Formula  Space group  System  Theory  Remark  Result  experiment
RuCoNi2Ge4  Pm, no. 6  +3% biaxial strain in (001), no Poisson relaxation  GGA-PBEsol  -  mean distance to the closest neighbouring atom 2.384 Å; shortest Ge–neighbor distance in the first coordination shell 2.309 Å; distance from germanium to the furthest atom in its first coordination sphere 2.903 Å  -
GaBAsP  R3m, no. 160  +1.5% strain along the [1-100] axis, no transverse cell relaxation  HSE06@PBE  -  calculated E_gap 1.4 eV  -
La7Rh3  P63mc  -  AM05  doubtful: it includes the strain energy of another functional's geometry  heat of formation -0.5 eV/atom  -
Y2Sc2InN5  R3m, no. 160  -  PET-OMat-S (machine-learned potential)  -  compression modulus 167 GPa  -
Sr2HfTiO6  Pmm2, no. 25  (010) in-plane biaxial strain of +1.5%  GGA-PBEsol  doubtful  hole conductivity effective mass (directional harmonic mean) 1.356 mₑ  -
half-Heusler MnNiSb  F-43m, no. 216  -  GGA-PBEsol  -  magnetic moment per atom 1.3 μB/atom  saturation moment per atom = 1.34 μB (C1b)
α-ferric oxide  -  AFM, alternating (10-10) planes  WC  -  magnetic moment per atom 0.0 μB/atom  Fe2O3 (α (hematite), R-3c): saturation moment per atom = 0.002 μB (in a saturating field, along perpendicular to [111], weak ferromagnetic moment of canted antiferromagnet)
La3V3Tl2C2  P-4m2  -  GGA-PBE  -  electronic DOS in a window of about ±0.2 eV centered on the Fermi energy 0.733 states/eV per atom; electron spin polarization in an energy window around EF 29.15 %  -
GaAlSb2  P-4m2  -  PBE+D3(BJ)  -  calculated min. direct gap 0.346 eV  -
Cd2SSe  P3m1, no. 156  external pressure of 0.5 GPa  Stillinger-Weber (force field)  -  atomic volume 26 A^3/atom  -
Cu3In2GaO6  P-3m1, no. 164  -  PBEsol+U  -  calculated min. direct gap 1.489 eV  -
HfTiO4 (hafnium titanate)  P2/c, no. 13  -1% uniaxial deformation along [001]  GGA-PBE  doubtful: the differences between the cells may be largely numerical noise or rounding  conduction-band effective mass 3.76 mₑ  -
WReSe4  P2_1/m, no. 11  external pressure of 6 GPa  MS2  -  electronic DOS in a window of about ±0.4 eV centered on the Fermi energy 0.297 states/eV per atom  -
RuCoNi2  P-6m2, no. 187  -  GGA-PBE  -  electronic DOS in a window of about ±0.2 eV centered on the Fermi energy 1.362 states/eV per atom; mean carrier speed at the Fermi energy 2.525 10⁵ m/s; electron spin polarization in an energy window around EF -34.88 %; largest local spin magnetic moment μ_spin 1.792 Bohr magnetons  -
GeC3O8  C2, no. 5  +1% uniaxial deformation along [100]  CHGNet 0.3.0+D3(BJ) (machine-learned potential)  -  atomic volume 9 A^3/atom  -
Cd2HgF6  P-3m1, no. 164  -  DFT-LDA  -  heat of formation -2.3 eV/atom  -
MgHgZn2S4  P3m1, no. 156  P3m1 chemical order, 10% hetero-pairs  r²SCAN  -  ΔE relative to the P3m1 ordered structure (20% unlike pairs) 0.295 meV per atom  -
Fe5Co3  Im-3m, no. 229  -  GGA-PBEsol  -  electronic DOS in a window of about ±0.2 eV centered on the Fermi energy 0.492 states/eV per atom; electron spin polarization in an energy window around EF -34.77 %; largest local spin magnetic moment μ_spin 2.653 Bohr magnetons  -
RbLaMnO3  C2/m, no. 12  -  PBE+U  -  length of lattice vector a 13.99 Å; lattice parameter b 4.065 Å; unit-cell parameter c 7.750 Å; cell angle beta (conventional cell) 104.3 degrees  -
ZnCdTe2  P-4m2, no. 115  (001) in-plane biaxial strain of +3.6%  DFT-LDA  -  length of lattice vector a 4.513 Å; unit-cell parameter c 5.934 Å; density 5.949 g cm⁻³; mean distance to the closest neighbouring atom 2.669 Å; shortest Te–neighbor distance in the first coordination shell 2.636 Å; distance from tellurium to the furthest atom in its first coordination sphere 2.768 Å  -
Ba2TiWO6  P4/mmm, no. 123  -  SevenNet-l3i5 (machine-learned potential)  -  lowest zone-center optical phonon frequency (negative if imaginary) -226.0 cm-1  -
YGaN2  P-4m2, no. 115  -  GGA-PBE  -  conduction-band effective mass 0.22 mₑ  -
BaCdAsF  P4/nmm  -  GGA-PBEsol  -  atomic volume 23 A^3/atom  -
MoTe2 (molybdenum ditelluride)  P2_1/m, no. 11  (001) in-plane biaxial strain of +1.5%  PBE+D3(BJ)  -  distance from molybdenum to the furthest atom in its first coordination sphere 2.931 Å; strain along the (001) plane normal -1.420 %  -
Pd (palladium)  -  -  GGA-PBE  -  C44 63.57 GPa; polycrystalline Poisson's ratio ν (Hill average) 0.382; isotropic aggregate VP 4.419 km/s; polycrystalline transverse sound velocity 1.935 km/s; Debye temperature from elastic constants 261.9 K  C44 = 71.7 GPa (single crystal, 300 K, adiabatic), Poisson's ratio = 0.39 (polycrystal, 295 K), longitudinal speed of sound = 4.68 km/s (polycrystal), transverse speed of sound = 1.958 km/s (298 K, quasi-isotropic), Debye temperature = 274 K (low-temperature value)
K2TaNbO6  P4mm  -0.75% uniaxial strain along [100]  GGA-PBE  -  unit-cell parameter c 8.259 Å; density 5.637 g cm⁻³; mean distance to the closest neighbouring atom 2.113 Å; shortest O–neighbor distance in the first coordination shell 1.871 Å; distance from oxygen to the furthest atom in its first coordination sphere 2.013 Å; average transverse strain 0.272 %  -
CuGaS2  P3m1  +1% biaxial strain in the (10-10) plane  GGA-PBE  -  atomic volume 20 A^3/atom  unstrained CuGaS2 (I-42d): volume = 18.72 Å³/atom (diffraction)
Ni (nickel)  -  external pressure of 12 GPa  r²SCAN  -  atomic volume 10 A^3/atom  Ni (Fm-3m) at ambient pressure: volume = 10.94 Å³/atom (293 K, diffraction)
TlNaI2  P4/mmm, no. 123  -  HSE  -  calculated E_gap 2.6 eV  -
BaTiO3 (barium titanate)  Pm-3m, no. 221  using the BaTaO3 cell parameters  GGA-PBE  -  compression modulus 124 GPa  unstrained BaTiO3 (cubic perovskite, Pm-3m): bulk modulus = 200 GPa
LaAgAl3  I4mm  -  AM05  -  atomic volume 21 A^3/atom  -
MgPbO2  -  sheet, in-plane strain: -1.5%, biaxial  rSCAN  -  calculated min. direct gap 3.613 eV  -